Computed values

DFT-r2SCAN run on Sc (R-3m) (remark: metallic, and in good metals electrons carry most of the heat) finished: B/G = 1.59, longitudinal sound velocity vL = 5.87 km s⁻¹, speed of sound (transverse waves) = 3.43 km s⁻¹, average acoustic velocity = 3.81 km s⁻¹, Debye temperature = 388 K, κL,min = 0.83 W m-1 K-1; vs measured: Sc (P63/mmc): longitudinal speed of sound 5.57 km/s (polycrystal, transducer transit time), transverse speed of sound 3.07 km/s (polycrystal, transducer transit time), Debye temperature 360 K (compiled low-temperature limit)